Within HSE06 hybrid DFT, Co replacing Ir (9-fold site) in Ir$_{5}$Sn$_{7}$ intermetallic [#107] (on 1 of 15 sublattice sites) is found to have a mean density of states in a window of roughly ±0.4 eV centred on E$_{F}$ of 0.280 states/eV per atom. Within MS-B86bl, Al replacing Si (site 5 of 5) in titanium tungsten silicide TiW$_{4}$Si$_{10}$ [#139] (5% Al doping) is found to have a mean density of states in a window of roughly ±0.4 eV centred on E$_{F}$ of 0.226 states/eV per atom. Mo replacing W (site 1 of 3) in vanadium tungsten nitride VW$_{3}$N$_{4}$ [#25] (on 1 of 12 sublattice sites) was studied in r2SCAN+SOC, where its mean density of states in a window of roughly ±0.4 eV centred on E$_{F}$ equals 0.510 states/eV per atom. Within optPBE-vdW, Sc replacing Zr (18-fold site) in zirconium cobalt phosphide Zr$_{2}$Co$_{12}$P$_{7}$ [#174] (on 1 of 4 sublattice sites) is found to have a mean density of states in a window of roughly ±0.4 eV centred on E$_{F}$ of 0.745 states/eV per atom, a spin polarisation of the electronic states near the Fermi level of -15.56 %, a total magnetization of the cell of 9.967 Bohr magnetons and a highest spin moment of any atom of 0.745 Bohr magnetons. Within r2SCAN meta-GGA, HfRh$_{6}$Ge$_{3}$P [#187] is found to have a mean density of states in a window of roughly ±0.4 eV centred on E$_{F}$ of 0.445 states/eV per atom. Nb replacing Zr (3-fold site) in Zr$_{3}$GeN$_{2}$ [#194] (on 1 of 18 sublattice sites) was studied in DFT (PBEsol), where its mean density of states in a window of roughly ±0.4 eV centred on E$_{F}$ equals 0.343 states/eV per atom. Pd$_{6}$CuBi intermetallic [#123] was studied in HISS, where its mean density of states in a window of roughly ±0.4 eV centred on E$_{F}$ equals 0.521 states/eV per atom. Ba$_{3}$Ag$_{8}$ intermetallic [#71] was studied in DFT (PBEsol) (remark: doubtful: it relaxed to a cell whose proportions differ from the given one's by over 8%), where its mean density of states in a window of roughly ±0.4 eV centred on E$_{F}$ equals 0.384 states/eV per atom. Within DFT-LDA, W replacing Mo (14-fold site) in Mo$_{4}$Cr$_{3}$ intermetallic [#65] (on 1 of 16 sublattice sites) is found to have a mean density of states in a window of roughly ±0.4 eV centred on E$_{F}$ of 0.991 states/eV per atom. A neutral Mg vacancy (next to 8 Mg) in D03 Mg3Y [Fm-3m] (32-atom cell) was studied in mBEEF, where its mean density of states in a window of roughly ±0.4 eV centred on E$_{F}$ equals 0.472 states/eV per atom. FeNi$_{2}$W intermetallic [#123] was studied in r2SCAN meta-GGA, where its mean density of states in a window of roughly ±0.4 eV centred on E$_{F}$ equals 0.746 states/eV per atom. the manganese silicide Mn$_{3}$Si [#225] was studied in HISS (remark: doubtful: the run may have ended in a false, metastable or unconverged electronic or spin state), where its mean density of states in a window of roughly ±0.4 eV centred on E$_{F}$ equals 0.263 states/eV per atom, its spin polarisation of the electronic states near the Fermi level equals 45.64 % and its highest spin moment of any atom equals 3.587 Bohr magnetons. Measurements on it find an ordered moment of 1.72 μB (single crystal, for Mn, single-crystal neutron diffraction). Within r2SCAN meta-GGA, Ni substituting for Cu in CuCr2O4 [I41/amd] (1 in 4) (remark: doubtful: the cells may differ in a second way, such as a distortion that only some of them made, so their differences needn't come from the stated change) is found to have a mean density of states in a window of roughly ±0.4 eV centred on E$_{F}$ of 0.420 states/eV per atom and a spin polarisation of the electronic states near the Fermi level of 54.66 %. Within HSE06 hybrid DFT, Nb$_{3}$Cr intermetallic [#12] is found to have a mean density of states in a window of roughly ±0.4 eV centred on E$_{F}$ of 0.685 states/eV per atom. Within N12, Pb replacing Al (next to 6 Al, 4 Ni and 4 Ru) in RuRhNiAl$_{3}$ intermetallic [#99] (8.33% Pb doping) is found to have a mean density of states in a window of roughly ±0.4 eV centred on E$_{F}$ of 0.343 states/eV per atom. Within vdW-DF-C09, the cadmium tin sulfide CdSnS$_{2}$ [#123] is found to have a mean density of states in a window of roughly ±0.4 eV centred on E$_{F}$ of 0.160 states/eV per atom. Within HSE06 hybrid DFT, Cd replacing In in zirconium indium germanide Zr$_{4}$InGe [#124] (12.5% Cd doping) (remark: doubtful) is found to have a mean density of states in a window of roughly ±0.4 eV centred on E$_{F}$ of 0.640 states/eV per atom. C replacing B in manganese cobalt boride Mn$_{2}$Co$_{21}$B$_{6}$ [#225] (on 1 of 6 sublattice sites) was studied in HISS, where its mean density of states in a window of roughly ±0.4 eV centred on E$_{F}$ equals 0.150 states/eV per atom, its spin polarisation of the electronic states near the Fermi level equals 23.05 %, its total magnetization of the cell equals 42 Bohr magnetons and its highest spin moment of any atom equals 4.008 Bohr magnetons. Within r2SCAN meta-GGA, a neutral Ru-on-Rh antisite (next to 12 Rh) in RuRh$_{7}$ intermetallic [#225] (supercell of 32 atoms) is found to have a mean density of states in a window of roughly ±0.4 eV centred on E$_{F}$ of 1.240 states/eV per atom. the calcium copper zinc germanide Ca$_{2}$CuZn$_{4}$Ge$_{3}$ [#21] was studied in r2SCAN meta-GGA, where its mean density of states in a window of roughly ±0.4 eV centred on E$_{F}$ equals 0.244 states/eV per atom. Within r2SCAN meta-GGA, a neutral Mo vacancy in MoCr2 [Fd-3m] (24-atom cell) is found to have a mean density of states in a window of roughly ±0.4 eV centred on E$_{F}$ of 1.023 states/eV per atom. Within DFT-LDA, a neutral Y vacancy defect in MgLa$_{2}$Y intermetallic [#12] (supercell of 32 atoms) is found to have a mean density of states in a window of roughly ±0.4 eV centred on E$_{F}$ of 1.258 states/eV per atom. Within HISS, a two-dimensional (2D) nanosheet of Hf$_{2}$TiSe$_{4}$Te$_{2}$ (remark: doubtful) is found to have a mean density of states in a window of roughly ±0.4 eV centred on E$_{F}$ of 0.058 states/eV per atom. A neutral H interstitial defect in MgSc$_{2}$Ni intermetallic [#123] (supercell of 32 atoms) was studied in r2SCAN+rVV10, where its mean density of states in a window of roughly ±0.4 eV centred on E$_{F}$ equals 0.667 states/eV per atom.